Calculations on hexagonal Ta<sub>2</sub>VN<sub>3</sub> in P-6, no. 174 with MACE-MPA-0 (machine-learned potential) yield an elastic constant C44 of 76.63 GPa, a Poisson's ratio (Hill average) of 0.372, a longitudinal speed of sound in a polycrystal of 5.282 km/s, a transverse speed of sound in a polycrystal of 2.385 km/s and an elastic Debye temperature of 365.8 K.
Calculations on tetragonal GaB<sub>2</sub>N<sub>2</sub>P in I-4m2, no. 119 with r2SCAN meta-GGA yield a transverse speed of sound in a polycrystal of 6.277 km/s and an elastic Debye temperature of 968.0 K.
With EAM (force field), we obtain for tetragonal TaW<sub>2</sub> in I4/mmm, no. 139 a lowest optical phonon at the zone centre (negative if imaginary) of 145.0 cm⁻¹.
With Stillinger-Weber (force field), we obtain for wurtzite zinc(II) sulfide in P6<sub>3</sub>mc, no. 186 (+1% uniaxial deformation along [0001]) a lowest optical phonon at the zone centre (negative if imaginary) of 83.16 cm⁻¹.
With EAM (force field), we obtain for TiTaCu2 in P-6m2 a volume of 14.7 Å³ per atom.
Experimentally, unstrained NaNCO (F5_1 type, R3m) has a density of 1.937 g/cm³. Experimentally, unstrained NaNCO (R3m) has a = 3.576, c = 15.1 Å. With r2SCAN meta-GGA, we obtain for NaNCO in R3m (-1.2% biaxial strain in the (0001) plane) a lattice constant a of 3.518 Å, a lattice constant c of 15.15 Å, a density of 1.993 g/cm³, a mean distance to the nearest neighbour of 1.501 Å, a shortest distance from N to its first shell of neighbours of 1.185 Å and a longest distance from N to its first shell of neighbours of 1.185 Å.
Calculations on cubic K<sub>4</sub>H<sub>3</sub>Cl in Pm-3m, no. 221 with r2SCAN meta-GGA (remark: doubtful: it includes the strain energy of another functional's geometry) yield an energy of mixing from KCl and KH in the Fm-3m structure of 33.23 meV/atom.
Experiment gives Na2HgO2 (I4/mmm) a volume of 15.49 Å³/atom (diffraction). Calculations on tetragonal Na<sub>2</sub>HgO<sub>2</sub> in I4/mmm, no. 139 with DFT (PBEsol) yield a volume of 15.5 Å³ per atom.
Calculations on layered lithium cobaltate in R-3m, no. 166 (+2.4% (0001) biaxial strain, out-of-plane dimension fixed) with DFT (PBEsol) yield an energy relative to the unstrained cell of 12.31 meV/atom and a mean in-plane stress, positive in tension of 10.53 GPa.
Calculations on HfAg2In in Fm-3m with DFT (PBEsol) yield a bulk modulus of 125 GPa.
In the lab, unstrained GaP (F-43m) shows an electron mobility of 250 cm²/(V s) (300 K, handbook's upper value for pure samples). In the lab, unstrained GaP (sphalerite, F-43m) shows a hole mobility of 150 cm²/(V s) (293 K). With PBEsol on HSE06 bands + spin-orbit coupling, we obtain for zinc-blende gallium(III) phosphide ((001)-plane biaxial strain: -0.8%) an electron mobility at 300 K (mean over directions) of 354.9 cm²/(V s), an electron mobility at 300 K (in the strained plane, on average) of 288.7 cm²/(V s), an electron mobility at 300 K (normal to the strained plane) of 487.5 cm²/(V s), a hole mobility at 300 K (mean over directions) of 313.3 cm²/(V s), a hole mobility at 300 K (in the strained plane, on average) of 327.0 cm²/(V s) and a hole mobility at 300 K (normal to the strained plane) of 286.0 cm²/(V s).
Measurements on BN (hexagonal (layered), P63/mmc) find a smallest direct gap of 6.42 eV (film, 300 K, photocurrent excitation spectroscopy). With DFT (PBEsol), we obtain for w-boron nitride in P6<sub>3</sub>mc, no. 186 (at 7.5 GPa) a calculated smallest direct gap of 8.301 eV.
Experiment gives unstrained CdF2 (Fm-3m) a volume of 13.03 Å³/atom (diffraction). Calculations on fluorite cadmium(II) fluoride ((001)-plane biaxial strain: +1.5%) with DFT (PBE) yield a volume of 14.1 Å³ per atom.
Calculations on BeTe in F-43m with mBJ yield a hole mass (harmonic mean over directions) of 0.325 m_e.
Calculations on cubic Cr<sub>3</sub>Sn in Pm-3n, no. 223 with PET-OMAD-S (machine-learned potential) yield a shear modulus (Hill average) of 99.98 GPa, a Young's modulus (Hill average) of 259.4 GPa, an elastic constant C11 of 372.0 GPa, an elastic constant C12 of 133.8 GPa, an elastic constant C44 of 88.93 GPa and a Poisson's ratio (Hill average) of 0.297.
In experiments on YC2 (I4/mmm), the volume is 13.95 Å³/atom (diffraction). Calculations on hexagonal YC<sub>2</sub> (yttrium dicarbide) in P6/mmm, no. 191 with DFT-LDA yield a volume of 9.4 Å³ per atom.
Measurements on Li2S (Fm-3m) find a volume of 15.62 Å³/atom (diffraction). With revPBE, we obtain for antifluorite Li2S in Fm-3m a volume of 16.0 Å³ per atom.
Calculations on gamma-TiAl in P4/mmm (at 10 GPa) with r2SCAN meta-GGA yield a density of states within about 0.2 eV of the Fermi level of 0.752 states/eV per atom, a mean Fermi velocity of 4.275 10⁵ m/s, a Drude plasma energy (mean over directions) of 5.264 eV, a Drude plasma energy (in the basal plane) of 5.443 eV, a Drude plasma energy (along c) of 4.885 eV and a resistivity times mean free path, ρλ (mean over directions) of 8.545 10⁻¹⁶ Ω m².
Calculations on rhombohedral GaAlSb<sub>2</sub> in R-3m, no. 166 with DFT (PBEsol) yield a volume of 23.2 Å³ per atom.
Calculations on hexagonal TaMoN<sub>2</sub> in P-6m2, no. 187 with r2SCAN meta-GGA (remark: without LO-TO splitting) yield a highest zone-center phonon of 590 cm⁻¹.
Calculations on trigonal ZrNbN in P3m1, no. 156 (lattice parameters set to ZrWN values) with DFT-LDA yield a density of states within about 0.2 eV of the Fermi level of 0.434 states/eV per atom and a mean Fermi velocity of 3.487 10⁵ m/s.
With DFT (PBE), we obtain for hexagonal NiAl (nickel monoaluminide) in P-6m2, no. 187 (lattice parameters set to AgAl values) a density of states within about 0.2 eV of the Fermi level of 0.680 states/eV per atom, a mean Fermi velocity of 4.258 10⁵ m/s and a largest spin moment on one atom of 0.000 μB.
Calculations on zinc aluminate spinel in Fd-3m, no. 227 (+2.4% uniaxial deformation along [001]) with PBEsol+D3 yield an energy relative to the unstrained cell of 3.061 meV/atom and a uniaxial stress, positive in tension of 4.423 GPa.
With DFT (PBEsol), we obtain for tetragonal HfRuNiSi<sub>2</sub> in I-4m2, no. 119 a formation energy of -0.78 eV per atom.